Relaxed structures from a DFT study of Sr on Ge's site in GeO2 (P42/mnm)

They can include metastable forms and reference structures, such as a clean host or a free molecule. Learned potentials proposed many of the starting structures, and made any amorphous part.

A periodic cell (Ge31O64Sr, charge -2), relaxed in r2SCAN with forces of up to 0.45 eV/Å left:
96
Lattice="0 8.8233 -5.7402 8.8233 0 -5.7402 -8.8233 0 -5.7402" pbc="T T T"
O 0.895 7.909 -15.601
O -1.362 7.436 -14.333
Ge 0.019 8.8 -14.3
O 0.841 3.524 -12.927
O -0.861 5.256 -12.895
Ge -2.205 6.613 -12.911
Ge 2.214 6.602 -12.911
O 0.866 7.942 -12.87
O -3.548 7.96 -12.91
O 5.285 7.962 -12.926
O -1.325 3.005 -11.48
O 3.097 3.14 -11.48
Ge 0.006 4.384 -11.48
Ge 4.4 4.406 -11.48
O 1.362 5.727 -11.48
O 5.682 5.694 -11.479
O -3.076 5.758 -11.48
O -5.769 7.472 -11.48
O -1.35 7.459 -11.48
O 3.083 7.461 -11.479
Ge -4.432 8.815 -11.48
Ge 4.439 8.808 -11.48
O -3.583 3.564 -10.072
O -0.861 5.257 -10.064
O 0.865 7.942 -10.09
O -3.549 7.96 -10.05
Ge -2.245 2.247 -9.985
Ge 2.253 2.22 -10.041
O 0.841 3.524 -10.033
O 5.245 3.55 -10.043
O -5.288 5.287 -10.04
O 3.547 5.274 -10.033
Ge 6.588 6.55 -10.037
Ge -2.205 6.613 -10.048
Ge 2.214 6.602 -10.048
Ge -6.66 6.652 -10.024
O 5.285 7.963 -10.034
O -0.977 1.047 -9.58
O 5.642 1.423 -8.651
O 7.366 3.207 -8.66
Ge 0.019 8.8 -8.659
O 1.404 1.337 -8.586
O -3.184 1.426 -8.568
O -5.753 3.077 -8.625
O 3.07 3.078 -8.595
O -1.457 3.207 -8.561
Ge -4.424 4.412 -8.608
Ge -0.004 4.404 -8.611
Ge 4.399 4.413 -8.611
O -7.451 5.702 -8.58
O -3.081 5.735 -8.628
O 1.373 5.701 -8.639
O 5.742 5.735 -8.591
O -1.363 7.438 -8.626
O -5.717 7.452 -8.581
O 3.106 7.452 -8.639
Ge -4.41 8.819 -8.608
Ge 4.413 8.82 -8.611
O 0.893 7.909 -7.358
O -5.256 0.845 -7.186
O 3.577 0.864 -7.153
Ge -6.57 2.22 -7.179
Ge -2.214 2.207 -7.167
Ge 2.208 2.198 -7.17
Ge 6.578 2.247 -7.234
O 0.847 3.531 -7.171
O -3.577 3.551 -7.176
O -5.276 5.275 -7.187
O -0.841 5.261 -7.185
O 3.535 5.287 -7.179
Ge -2.235 6.549 -7.182
Ge 2.163 6.653 -7.196
O -0.861 0.86 -7.116
O 5.24 3.563 -7.147
Ge -0.005 -0.001 -5.74
Sr 8.529 0.264 -5.736
O 1.367 1.335 -5.74
O 5.841 1.301 -5.74
O -7.251 1.423 -5.739
O -3.085 1.352 -5.74
O -1.367 3.086 -5.74
O 3.051 3.077 -5.74
Ge 0.003 4.423 -5.74
Ge 4.367 4.45 -5.74
O 1.352 5.753 -5.739
O -1.454 7.235 -5.74
O -0.86 0.86 -4.363
O -5.256 0.846 -4.293
O 3.577 0.864 -4.327
Ge -2.215 2.208 -4.313
Ge 2.208 2.198 -4.31
O 0.847 3.531 -4.308
O -0.842 5.26 -4.295
O 1.405 1.336 -2.893
Ge -0.004 4.404 -2.869
O -0.973 1.051 -1.9

A periodic cell (Ge31O64Sr), relaxed in r2SCAN with forces of up to 0.30 eV/Å left:
96
Lattice="0 8.8233 -5.7402 8.8233 0 -5.7402 -8.8233 0 -5.7402" pbc="T T T"
O 1.099 8.305 -15.794
O 1.311 5.852 -14.411
O -1.297 7.459 -14.404
O 0.872 3.498 -12.941
O -0.82 5.268 -12.92
Ge -2.166 6.635 -12.934
Ge 2.197 6.627 -12.933
O -3.518 7.987 -12.928
O 0.853 7.972 -12.917
O 5.334 7.953 -12.897
O 2.903 2.899 -11.473
O -1.335 3.061 -11.487
Ge 0.015 4.39 -11.481
Ge 4.321 4.354 -11.482
Ge -4.416 4.473 -11.506
O 1.347 5.735 -11.504
O 5.614 5.655 -11.496
O -3.04 5.769 -11.501
O -5.695 7.46 -11.505
O -1.32 7.464 -11.494
O 3.085 7.451 -11.499
Ge -4.383 8.819 -11.463
Ge 4.445 8.807 -11.481
O 1.498 0.662 -10.888
O 5.161 3.497 -10.062
O -3.576 3.584 -10.081
O 3.479 5.208 -10.059
O -5.26 5.281 -10.053
O -0.833 5.256 -10.056
Ge 6.547 6.487 -10.056
Ge -6.53 6.635 -10.075
Ge -2.166 6.618 -10.055
Ge 2.2 6.605 -10.066
O 0.87 7.946 -10.09
O 5.32 7.964 -10.053
Ge -2.256 2.292 -9.985
O 0.838 3.45 -10.046
O -3.515 7.944 -10.043
Ge 2.227 2.104 -9.913
O -0.877 1.181 -9.624
O -5.72 3.09 -8.69
O 7.31 3.287 -8.694
O 3.117 7.443 -8.659
Ge 0.025 8.814 -8.661
O -3.16 1.408 -8.574
O 5.752 1.378 -8.623
O 3.057 3.068 -8.573
Ge -4.405 4.421 -8.618
Ge 0.014 4.379 -8.61
Ge 4.374 4.409 -8.617
O -3.081 5.73 -8.634
O 1.36 5.719 -8.645
O 5.734 5.746 -8.592
O -5.695 7.458 -8.596
O -1.363 7.462 -8.598
Ge -4.338 8.815 -8.585
Ge 4.419 8.811 -8.621
Ge -0.045 0.092 -8.522
O 1.391 1.34 -8.456
O -1.497 3.237 -8.54
Ge -6.524 2.241 -7.328
Ge 6.611 2.31 -7.251
O 0.898 7.975 -7.316
O -5.312 0.828 -7.155
O 3.615 0.864 -7.15
Ge -2.233 2.226 -7.157
O -3.667 3.5 -7.16
O 0.871 3.55 -7.151
O 5.23 3.566 -7.17
O -5.367 5.197 -7.197
O -0.832 5.237 -7.206
O 3.523 5.289 -7.188
Ge -2.241 6.483 -7.184
Ge 2.149 6.679 -7.214
O -0.893 0.881 -7.091
Ge 2.246 2.22 -7.122
Sr 8.175 0.199 -5.811
O 5.862 1.326 -5.75
Ge 0.007 0.007 -5.735
O 1.382 1.332 -5.734
O -3.08 1.353 -5.739
O -1.383 3.105 -5.741
O 3.085 3.094 -5.733
Ge 0.004 4.438 -5.743
O 1.337 5.826 -5.726
O -1.393 7.058 -5.735
O -0.848 0.868 -4.363
O 3.604 0.864 -4.335
Ge -2.206 2.214 -4.318
Ge 2.231 2.203 -4.349
O 0.87 3.544 -4.31
O -0.851 5.24 -4.3
O -5.148 0.878 -4.243
O 1.472 1.307 -2.933
Ge -0.006 4.41 -2.894
O -0.747 1.285 -1.921

A periodic cell (Ge31O64Sr, atomic moments summing to 1.8 μB), relaxed in r2SCAN with forces of up to 0.33 eV/Å left:
96
Lattice="0 8.8233 -5.7402 8.8233 0 -5.7402 -8.8233 0 -5.7402" pbc="T T T"
O 0.957 7.841 -15.445
O -1.373 7.461 -14.337
O 0.859 3.563 -12.931
O -0.861 5.269 -12.909
Ge -2.207 6.62 -12.909
Ge 2.217 6.609 -12.907
O -3.563 7.962 -12.907
O 0.868 7.954 -12.864
O 5.261 7.965 -12.93
O 1.52 1.547 -11.482
O -1.325 3.026 -11.482
Ge 0.003 4.4 -11.483
O 1.359 5.741 -11.482
O -3.068 5.755 -11.482
O 7.279 7.308 -11.483
O -5.811 7.507 -11.483
O -1.354 7.476 -11.482
O 3.083 7.467 -11.482
Ge 4.425 8.821 -11.482
O -3.555 3.555 -10.058
O -5.262 5.265 -10.062
O -0.862 5.268 -10.056
Ge -2.208 6.62 -10.055
Ge 2.217 6.608 -10.057
O -3.563 7.962 -10.058
O 0.868 7.955 -10.097
Ge -2.227 2.227 -10.023
Ge 2.262 2.268 -10.034
O 0.859 3.563 -10.034
O 5.269 3.554 -10.034
O 3.555 5.27 -10.033
Ge -6.587 6.587 -10.018
Ge 6.559 6.565 -10.035
O 5.26 7.965 -10.034
O -0.956 0.955 -9.739
O -3.128 1.389 -8.585
O 1.365 1.369 -8.6
O 5.693 1.391 -8.641
O -5.743 3.083 -8.637
O -1.389 3.128 -8.586
O 3.08 3.083 -8.587
O 7.432 3.13 -8.641
Ge -4.41 4.412 -8.613
Ge -0.002 4.413 -8.612
Ge 4.414 4.411 -8.612
O -7.427 5.686 -8.582
O -3.081 5.742 -8.636
O 1.396 5.688 -8.642
O 5.742 5.743 -8.589
O -5.688 7.429 -8.583
O 3.133 7.43 -8.64
O -1.372 7.459 -8.627
Ge -0.003 0.003 -8.525
O 0.961 7.844 -7.522
O -5.269 0.861 -7.19
O 3.556 0.863 -7.169
Ge -2.219 2.218 -7.169
Ge 2.204 2.206 -7.169
Ge 6.598 2.225 -7.204
Ge -6.563 2.268 -7.191
O -3.554 3.554 -7.192
O 0.86 3.56 -7.168
O 5.268 3.555 -7.166
O -5.268 5.271 -7.191
O -0.859 5.27 -7.19
O 3.561 5.264 -7.163
Ge -2.265 6.566 -7.19
Ge 2.238 6.585 -7.205
O -0.871 0.873 -7.127
Ge -4.428 0.007 -5.742
Ge -0.001 0.001 -5.742
O 5.796 1.327 -5.742
O -3.085 1.36 -5.744
O 1.348 1.352 -5.742
O -5.685 3.139 -5.742
O -1.36 3.086 -5.744
O 3.067 3.068 -5.742
Ge -4.411 4.414 -5.742
Ge -0.006 4.427 -5.743
Ge 4.416 4.406 -5.742
O -3.134 5.686 -5.742
O 1.323 5.803 -5.743
Sr 0.038 8.792 -5.744
O -0.872 0.873 -4.36
O -5.269 0.861 -4.296
O 3.555 0.862 -4.316
Ge -2.218 2.219 -4.317
Ge 2.203 2.206 -4.315
O 0.86 3.56 -4.317
O -0.859 5.27 -4.296
Ge -0.007 0.006 -2.959
Ge -4.413 0.002 -2.872
Ge 4.41 0.002 -2.872
O 1.365 1.369 -2.885
Ge -0.003 4.413 -2.873
O -0.958 0.952 -1.743

A periodic cell (Ge31O64Sr, charge -1, atomic moments summing to 0.9 μB), relaxed in r2SCAN with forces of up to 0.25 eV/Å left:
96
Lattice="0 8.8233 -5.7402 8.8233 0 -5.7402 -8.8233 0 -5.7402" pbc="T T T"
O 0.88 7.936 -15.651
O -1.36 7.456 -14.354
Ge 0.049 8.785 -14.295
O 0.849 3.527 -12.928
O -0.857 5.258 -12.907
Ge -2.198 6.617 -12.915
Ge 2.222 6.596 -12.913
O 0.871 7.929 -12.87
O -3.545 7.954 -12.915
O 5.298 7.954 -12.921
O -1.341 3.03 -11.481
O 3.098 3.111 -11.481
Ge 0.011 4.394 -11.482
Ge -4.464 4.473 -11.48
O 1.367 5.725 -11.483
O -3.067 5.756 -11.482
O -5.768 7.471 -11.482
O -1.345 7.464 -11.481
O 3.085 7.458 -11.482
Ge -4.428 8.806 -11.483
Ge 0.004 8.821 -11.484
Ge 4.436 8.791 -11.482
O -3.599 3.567 -10.073
O -0.855 5.261 -10.057
Ge 2.222 6.595 -10.052
O 0.871 7.928 -10.098
Ge 2.244 2.199 -10.045
Ge -2.274 2.278 -9.998
O 0.846 3.527 -10.036
O 5.253 3.537 -10.033
O -5.293 5.295 -10.038
O 3.548 5.265 -10.039
Ge 6.583 6.528 -10.04
Ge -2.197 6.619 -10.048
Ge -6.666 6.663 -10.033
O -3.546 7.955 -10.048
O 5.297 7.955 -10.043
O -0.869 1.157 -9.586
O 7.387 3.179 -8.656
Ge 0.054 8.785 -8.674
O 1.425 1.316 -8.578
O -3.133 1.39 -8.586
O 5.696 1.386 -8.635
O -5.753 3.073 -8.622
O 3.069 3.072 -8.602
O -1.439 3.184 -8.567
Ge -8.801 4.409 -8.609
Ge -4.436 4.415 -8.608
Ge 0.02 4.408 -8.614
Ge 4.385 4.415 -8.615
O -7.456 5.723 -8.592
O -3.075 5.732 -8.632
O 1.369 5.721 -8.633
O 5.747 5.73 -8.59
O -5.727 7.461 -8.585
O -1.362 7.463 -8.607
O 3.097 7.46 -8.64
Ge -4.406 8.811 -8.609
Ge 4.418 8.811 -8.614
O 0.88 7.933 -7.318
O -5.244 0.846 -7.187
O 3.605 0.872 -7.152
Ge -6.577 2.201 -7.178
Ge -2.214 2.194 -7.162
Ge 2.222 2.198 -7.17
Ge 6.544 2.28 -7.22
O -3.571 3.538 -7.188
O 0.854 3.525 -7.175
O -0.851 5.232 -7.195
O -5.275 5.266 -7.184
O 3.53 5.293 -7.185
Ge -2.239 6.528 -7.18
Ge 2.158 6.661 -7.191
O -0.851 0.854 -7.132
O 5.223 3.568 -7.15
Sr 8.425 0.274 -5.747
O -3.077 1.335 -5.742
O 1.38 1.327 -5.742
O 5.88 1.277 -5.742
O -7.297 1.408 -5.742
O -1.36 3.07 -5.741
O 3.057 3.083 -5.742
Ge -4.424 4.383 -5.741
Ge 0.007 4.411 -5.742
O -3.146 5.678 -5.741
O 1.342 5.755 -5.741
O -1.416 7.182 -5.739
O -0.85 0.854 -4.353
O -5.243 0.847 -4.296
O 3.606 0.871 -4.333
Ge -2.215 2.191 -4.323
Ge 2.224 2.198 -4.314
O 0.853 3.524 -4.307
O -0.854 5.228 -4.286
O 1.429 1.314 -2.907
O -0.854 1.178 -1.903

A periodic cell (Ge31O64Sr, charge -2), relaxed in r2SCAN:
96
Lattice="0 8.8233 -5.7402 8.8233 0 -5.7402 -8.8233 0 -5.7402" pbc="T T T"
O 0.954 7.853 -15.456
O -1.378 7.453 -14.334
O 0.849 3.551 -12.929
O -0.859 5.27 -12.905
Ge -2.205 6.621 -12.912
Ge 2.214 6.608 -12.914
O -3.559 7.964 -12.904
O 0.864 7.958 -12.866
O 5.27 7.973 -12.93
O 1.523 1.532 -11.483
O -1.332 3.031 -11.483
Ge 0.002 4.391 -11.482
O 1.362 5.737 -11.482
O -3.067 5.756 -11.483
O 7.289 7.31 -11.482
O -5.803 7.499 -11.483
O -1.355 7.473 -11.482
O 3.085 7.463 -11.483
Sr -8.797 8.806 -11.482
Ge 4.433 8.821 -11.482
O -3.554 3.553 -10.059
O -5.266 5.271 -10.061
O -0.859 5.27 -10.06
Ge -2.206 6.62 -10.053
Ge 2.215 6.609 -10.051
O -3.56 7.963 -10.062
O 0.865 7.958 -10.098
Ge -2.205 2.205 -10.011
Ge 2.255 2.259 -10.039
O 0.848 3.55 -10.036
O 5.268 3.556 -10.036
O 3.558 5.271 -10.037
Ge -6.615 6.614 -10.008
Ge 6.567 6.57 -10.039
O 5.27 7.973 -10.035
O -0.955 0.956 -9.738
Ge -0.004 0.001 -8.554
O -3.152 1.403 -8.578
O 1.374 1.374 -8.596
O 5.672 1.404 -8.648
O -5.743 3.083 -8.634
O 3.08 3.083 -8.591
O -1.405 3.153 -8.577
O 7.42 3.152 -8.647
Ge -4.411 4.412 -8.613
Ge -0.001 4.413 -8.612
Ge 4.412 4.412 -8.612
O -7.414 5.664 -8.576
O -3.081 5.742 -8.633
O 1.41 5.663 -8.65
O 5.743 5.742 -8.592
O -5.67 7.419 -8.577
O 3.152 7.42 -8.648
O -1.379 7.453 -8.632
O 0.952 7.852 -7.508
O -5.275 0.853 -7.19
O 3.555 0.861 -7.165
Ge -2.217 2.216 -7.175
Ge 2.202 2.203 -7.172
Ge 6.618 2.204 -7.214
Ge -6.568 2.26 -7.186
O -3.556 3.555 -7.188
O 0.857 3.555 -7.165
O 5.27 3.553 -7.166
O -5.266 5.27 -7.188
O -0.849 5.278 -7.189
O 3.557 5.27 -7.164
Ge -2.255 6.572 -7.187
Ge 2.208 6.613 -7.217
O -0.867 0.868 -7.127
Ge -4.436 0.005 -5.743
Ge -0.001 0 -5.742
O 5.792 1.332 -5.742
O -3.086 1.362 -5.742
O 1.351 1.353 -5.742
O -5.686 3.14 -5.742
O -1.363 3.088 -5.743
O 3.066 3.069 -5.742
Ge -4.41 4.414 -5.742
Ge -0.004 4.434 -5.743
Ge 4.413 4.409 -5.743
O -3.133 5.686 -5.743
O 1.331 5.794 -5.742
O -0.866 0.868 -4.357
O -5.275 0.853 -4.296
O 3.554 0.861 -4.32
Ge -2.216 2.217 -4.311
Ge 2.203 2.204 -4.314
O 0.857 3.556 -4.32
O -0.849 5.277 -4.297
Ge -4.413 0.001 -2.873
Ge -0.002 0.002 -2.929
Ge 4.41 0.001 -2.872
O 1.374 1.375 -2.888
Ge -0.001 4.413 -2.872
O -0.956 0.954 -1.746

A periodic cell (Ge77O156Sr, charge -2), relaxed in r2SCAN:
234
Lattice="0 13.235 2.8701 -13.235 0 2.8701 8.8233 4.4117 11.4803" pbc="T T T"
O -5.268 0.859 1.423
O -0.857 5.273 1.424
Ge -2.235 2.24 1.495
O -0.98 1.026 1.882
O -7.471 1.353 2.868
O -3.192 1.437 2.928
O 1.4 1.36 2.889
O -11.653 1.454 2.87
O -5.755 3.066 2.872
O -1.451 3.208 2.932
Ge -8.792 4.444 2.871
Ge -4.415 4.413 2.879
Ge -0.012 4.419 2.878
O -3.066 5.751 2.872
O 1.353 5.753 2.871
O -1.358 7.473 2.869
Ge -4.45 8.787 2.871
Ge 0 8.836 2.869
O -1.462 11.638 2.87
O -9.628 0.879 4.327
Ge -10.964 2.247 4.31
Ge -6.622 2.208 4.309
Ge -2.206 2.206 4.32
Ge 2.207 2.203 4.307
O -12.377 3.558 4.325
O -7.932 3.581 4.318
O -3.576 3.568 4.327
O 0.85 3.554 4.312
O -9.654 5.309 4.316
O -5.286 5.285 4.302
O -0.837 5.31 4.321
Ge -11.027 6.617 4.307
Ge -6.632 6.628 4.314
Ge -2.209 6.62 4.309
Ge 2.2 6.622 4.304
O -3.586 7.928 4.319
O -7.976 7.973 4.309
O 0.854 7.953 4.301
O -0.879 9.627 4.329
O -9.695 9.695 4.307
O -5.31 9.652 4.317
Ge -6.619 11.026 4.307
Ge -2.254 10.955 4.312
O -3.562 12.371 4.324
O 0.905 12.327 4.516
O -5.76 3.063 5.745
O 3.067 3.061 5.737
Ge -8.814 4.428 5.744
Ge -4.424 4.421 5.734
Ge -0.001 4.417 5.742
O -7.482 5.773 5.746
O -3.063 5.755 5.744
O 1.348 5.759 5.74
O -10.178 7.486 5.743
O -5.777 7.48 5.746
O 3.053 7.482 5.739
Ge -8.847 8.846 5.742
Ge -4.431 8.811 5.745
Ge 0.009 8.814 5.749
O -11.905 10.187 5.739
O -7.487 10.176 5.743
O -10.189 11.904 5.739
O -5.756 11.883 5.741
Ge -8.838 13.234 5.739
Ge -4.419 13.245 5.748
O -10.147 3.094 5.755
O -1.357 3.079 5.755
O -1.355 7.476 5.752
O -3.095 10.143 5.758
O 1.382 10.11 5.774
O -1.369 11.847 5.754
Ge 0.017 13.221 5.805
Ge -6.62 2.205 7.178
Ge -2.21 2.209 7.18
O -7.96 3.563 7.179
O -3.559 3.556 7.161
O 0.864 3.556 7.174
O 5.268 3.558 7.168
O 3.52 5.247 7.162
O -9.681 5.281 7.178
O -5.282 5.281 7.155
O -0.85 5.276 7.179
Ge -6.635 6.633 7.179
Ge -2.206 6.618 7.176
Ge 2.207 6.614 7.173
O 0.849 7.941 7.187
O -7.981 7.978 7.17
O -3.566 7.956 7.179
O -9.7 9.7 7.174
O -5.281 9.682 7.178
O -0.859 9.67 7.186
O 3.551 9.684 7.188
Ge -6.624 11.034 7.174
Ge -2.202 11.031 7.177
Ge 2.206 11.027 7.179
Ge -11.069 11.068 7.197
O -7.957 12.378 7.172
O -3.558 12.381 7.182
O 0.862 12.369 7.243
O -5.305 14.075 7.19
O -0.86 14.095 7.258
O -5.761 3.055 8.598
O -1.339 3.061 8.605
O 3.071 3.057 8.607
Ge -8.827 4.414 8.608
Ge -4.416 4.417 8.574
Ge 0.008 4.41 8.608
Ge 4.41 4.418 8.603
O -7.492 5.771 8.599
O -3.054 5.758 8.597
O 1.358 5.755 8.611
O 5.634 5.846 8.553
O -5.774 7.494 8.598
O -1.35 7.48 8.616
O 3.069 7.472 8.608
Ge -8.844 8.842 8.603
Ge -4.414 8.827 8.607
Ge 0.001 8.82 8.613
Ge 4.418 8.816 8.596
O -7.482 10.178 8.609
O -3.06 10.165 8.605
O 1.351 10.162 8.616
O -10.113 11.855 8.644
O -5.762 11.889 8.609
O -1.351 11.882 8.626
O 3.07 11.884 8.616
Ge -8.816 13.226 8.619
Ge -4.418 13.235 8.613
Ge -0.004 13.238 8.649
Ge 4.415 13.232 8.613
O -7.475 14.586 8.621
O -3.078 14.59 8.624
O 1.355 14.584 8.626
O -3.549 3.545 9.979
O 0.885 3.558 10.035
O -5.271 5.273 9.963
O -0.836 5.274 10.035
Ge -6.618 6.619 10.032
Ge -2.203 6.614 10.044
Ge 2.215 6.613 10.044
Ge 6.59 6.649 9.987
O -7.985 7.977 10.012
O -3.562 7.963 10.039
O 0.871 7.967 10.042
O -5.244 9.719 10.03
O -0.849 9.687 10.045
O 3.553 9.682 10.036
Ge -6.615 11.027 10.043
Ge -2.207 11.024 10.046
Ge 2.207 11.027 10.037
O -3.559 12.369 10.044
O 5.265 12.36 10.042
O -5.275 14.085 10.049
O 3.548 14.083 10.045
Ge 2.209 15.44 10.046
O 3.559 5.268 10.055
O 5.255 7.972 10.057
O -7.944 12.383 10.057
O 0.86 12.373 10.065
O -9.665 14.096 10.057
O -0.86 14.096 10.069
Ge -4.393 4.394 11.415
O -5.862 7.619 11.419
Ge 0.013 4.4 11.472
Ge 4.435 4.4 11.481
Sr 8.584 4.633 11.481
O 5.833 5.715 11.481
O -3.009 5.77 11.462
O 1.36 5.76 11.473
O 7.508 7.418 11.481
O -1.321 7.505 11.466
O 3.07 7.479 11.477
Ge -4.421 8.826 11.473
Ge 0.017 8.832 11.477
Ge 4.394 8.838 11.478
O -7.471 10.163 11.478
O -3.056 10.161 11.477
O 1.357 10.172 11.473
O 5.756 10.16 11.477
O -5.759 11.879 11.481
O -1.352 11.891 11.479
O 3.059 11.877 11.474
Ge -4.412 13.227 11.479
Ge 0 13.233 11.492
Ge 4.4 13.215 11.477
O -7.478 14.583 11.488
O -3.061 14.572 11.475
O 1.344 14.584 11.479
O 5.731 14.552 11.464
O -5.388 5.438 12.467
O -0.802 5.288 12.891
Ge 2.209 6.617 12.914
Ge -2.139 6.657 12.91
O -3.551 7.969 12.896
O 0.895 7.991 12.906
O 5.252 7.976 12.902
O -5.265 9.681 12.924
O -0.825 9.717 12.902
O 3.546 9.689 12.92
Ge -6.614 11.019 12.915
Ge -2.199 11.021 12.914
Ge 2.199 11.032 12.908
Ge 6.616 11.025 12.914
O -3.561 12.347 12.904
O 5.24 12.335 12.905
O 0.858 12.374 12.923
O 7.948 14.037 12.889
O -5.272 14.075 12.907
O -0.852 14.087 12.908
O 3.517 14.059 12.901
Ge -6.613 15.44 12.915
Ge -2.203 15.438 12.91
Ge 2.212 15.433 12.914
Ge 6.572 15.364 12.91
O 5.263 16.78 12.898
O -3.049 10.156 14.35
O -5.764 11.877 14.344
O -1.351 11.893 14.349
Ge -4.4 13.219 14.342
O -3.027 14.518 14.315
O 1.342 14.583 14.349
O -5.78 16.257 14.338
O -1.287 16.262 14.315
O -1.266 7.574 14.35
Ge -4.402 8.801 14.351
O 1.352 10.186 14.351
O 3.044 11.881 14.351
Ge -0.014 13.248 14.358
O 5.657 14.492 14.351
O 3.076 16.284 14.35
O -3.506 16.736 15.574
O -3.554 12.36 15.788
Ge -2.244 15.477 15.761
O 0.872 16.786 15.788

A periodic cell (Ge31O64Sr), relaxed in HSE06 with forces of up to 0.16 eV/Å left:
96
Lattice="0 8.8233 -5.7402 8.8233 0 -5.7402 -8.8233 0 -5.7402" pbc="T T T"
O 0.862 7.592 -15.313
O 1.353 5.769 -14.335
O -1.421 7.481 -14.316
O 0.87 3.633 -12.95
O -0.871 5.274 -12.915
Ge -2.226 6.622 -12.908
Ge 2.227 6.661 -12.897
O -3.599 7.965 -12.891
O 0.848 8.001 -12.87
O 5.245 7.987 -12.931
O 1.438 1.62 -11.483
O -1.314 3.031 -11.482
O 3.137 3.153 -11.483
Ge -0.004 4.423 -11.483
Ge 4.388 4.45 -11.483
O -3.072 5.746 -11.482
O 5.67 5.72 -11.482
O 1.356 5.794 -11.482
O 7.291 7.371 -11.482
O -5.863 7.545 -11.483
O -1.376 7.475 -11.483
O 3.083 7.494 -11.483
Sr -8.483 8.566 -11.479
O -5.225 5.227 -10.069
O -0.87 5.274 -10.05
Ge -2.225 6.623 -10.057
Ge 2.227 6.66 -10.068
O -3.598 7.966 -10.074
O 0.847 7.999 -10.095
Ge -2.146 2.146 -10.031
Ge 2.236 2.295 -10.046
O -3.523 3.526 -10.039
O 0.87 3.633 -10.015
O 5.265 3.571 -10.043
O 3.529 5.274 -10.015
Ge -6.477 6.533 -10.028
Ge 6.554 6.611 -10.049
O 5.245 7.987 -10.034
O -0.877 0.864 -9.875
Ge -4.409 0.022 -8.606
Ge 4.415 0.023 -8.619
O -3.091 1.372 -8.582
O 1.359 1.359 -8.618
O 5.733 1.373 -8.643
O -5.75 3.08 -8.63
O -1.374 3.082 -8.59
O 3.072 3.08 -8.595
O 7.449 3.081 -8.635
Ge -4.38 4.393 -8.605
Ge -0.063 4.397 -8.605
Ge 4.443 4.392 -8.62
Ge 8.759 4.396 -8.62
O -3.081 5.755 -8.621
O 1.353 5.771 -8.629
O 5.741 5.754 -8.604
O -5.688 7.435 -8.599
O 3.137 7.432 -8.627
O -1.419 7.48 -8.647
Ge -0.083 0.045 -8.518
O 0.867 7.602 -7.655
O -5.288 0.866 -7.18
O 3.555 0.865 -7.175
Ge 6.677 2.145 -7.192
Ge -2.237 2.24 -7.167
Ge 2.198 2.198 -7.179
Ge -6.587 2.295 -7.18
O 5.3 3.526 -7.186
O -3.558 3.571 -7.182
O 0.863 3.588 -7.179
O 3.6 5.226 -7.156
O -5.294 5.275 -7.211
O -0.865 5.276 -7.181
Ge 2.347 6.53 -7.198
Ge -2.269 6.611 -7.174
O -0.886 0.888 -7.114
Ge -0.009 0.008 -5.741
Ge 4.44 0.028 -5.742
Ge -4.412 0.054 -5.743
O 5.794 1.342 -5.742
O -3.091 1.387 -5.743
O 1.34 1.38 -5.742
O -1.368 3.093 -5.743
O 3.069 3.057 -5.742
Ge 4.482 4.32 -5.742
Ge -0.007 4.429 -5.742
O 1.366 5.804 -5.744
O -0.889 0.89 -4.371
O -5.287 0.867 -4.306
O 3.554 0.865 -4.309
Ge -2.238 2.241 -4.319
Ge 2.198 2.198 -4.306
O 0.863 3.589 -4.306
O -0.866 5.275 -4.303
Ge -0.086 0.049 -2.969
O 1.358 1.36 -2.867
O -0.877 0.864 -1.607

A periodic cell (Ge31O64Sr, charge -2), relaxed in HSE06 with forces of up to 0.10 eV/Å left:
96
Lattice="0 8.8233 -5.7402 8.8233 0 -5.7402 -8.8233 0 -5.7402" pbc="T T T"
O 0.908 7.906 -15.547
O -1.379 7.43 -14.33
Ge 0.01 8.809 -14.289
O 0.844 3.544 -12.927
O -0.863 5.249 -12.898
Ge -2.208 6.615 -12.91
Ge 2.216 6.601 -12.91
O -3.565 7.96 -12.906
O 0.857 7.955 -12.865
O 5.269 7.965 -12.926
O -1.318 2.995 -11.48
O 3.117 3.146 -11.48
Ge 0.001 4.385 -11.48
Ge 4.402 4.408 -11.48
O 1.36 5.738 -11.48
O 5.671 5.685 -11.48
O -3.071 5.758 -11.48
O -5.796 7.488 -11.48
O -1.362 7.456 -11.48
O 3.075 7.46 -11.48
Ge -4.438 8.816 -11.48
Ge 4.435 8.813 -11.48
O -3.573 3.559 -10.065
O -0.863 5.249 -10.062
O -3.565 7.96 -10.053
O 0.857 7.956 -10.094
Ge -2.229 2.226 -9.988
Ge 2.259 2.238 -10.038
O 0.844 3.543 -10.032
O 5.247 3.559 -10.035
O -5.279 5.275 -10.048
O 3.548 5.27 -10.028
Ge 6.573 6.55 -10.038
Ge -2.208 6.615 -10.049
Ge 2.215 6.601 -10.049
Ge -6.66 6.654 -10.016
O 5.269 7.965 -10.033
O -0.974 1.003 -9.619
O 5.66 1.414 -8.654
O 7.391 3.171 -8.657
Ge 0.01 8.809 -8.669
O -3.163 1.414 -8.565
O 1.397 1.364 -8.585
O -5.751 3.078 -8.625
O 3.072 3.077 -8.595
O -1.433 3.171 -8.562
Ge -4.424 4.414 -8.612
Ge -0.005 4.407 -8.61
Ge 4.399 4.414 -8.608
O -7.446 5.705 -8.579
O -3.081 5.738 -8.625
O 1.377 5.705 -8.641
O 5.742 5.738 -8.594
O -5.715 7.444 -8.578
O -1.379 7.43 -8.63
O 3.108 7.444 -8.641
Ge -4.413 8.821 -8.608
Ge 4.41 8.821 -8.611
O 0.908 7.906 -7.412
O -5.258 0.847 -7.186
O 3.577 0.862 -7.156
Ge -6.565 2.238 -7.181
Ge -2.221 2.214 -7.165
Ge 2.205 2.202 -7.169
Ge 6.595 2.226 -7.231
O -3.577 3.559 -7.184
O 0.852 3.554 -7.166
O 5.25 3.559 -7.154
O -5.275 5.27 -7.191
O -0.849 5.256 -7.186
O 3.545 5.275 -7.171
Ge -2.25 6.55 -7.182
Ge 2.163 6.654 -7.203
O -0.86 0.857 -7.113
Ge -0.007 0.002 -5.74
Sr 8.616 0.182 -5.741
O 5.84 1.301 -5.74
O -3.084 1.36 -5.74
O 1.367 1.351 -5.74
O -7.258 1.477 -5.74
O -1.372 3.082 -5.74
O 3.054 3.069 -5.74
Ge 0.001 4.431 -5.74
Ge 4.383 4.436 -5.74
O 1.331 5.787 -5.739
O -1.494 7.243 -5.74
O -0.859 0.857 -4.366
O -5.258 0.847 -4.293
O 3.577 0.862 -4.324
Ge -2.221 2.214 -4.314
Ge 2.205 2.203 -4.31
O 0.852 3.554 -4.313
O -0.849 5.256 -4.294
O 1.398 1.364 -2.895
Ge -0.005 4.407 -2.869
O -0.974 1.004 -1.86
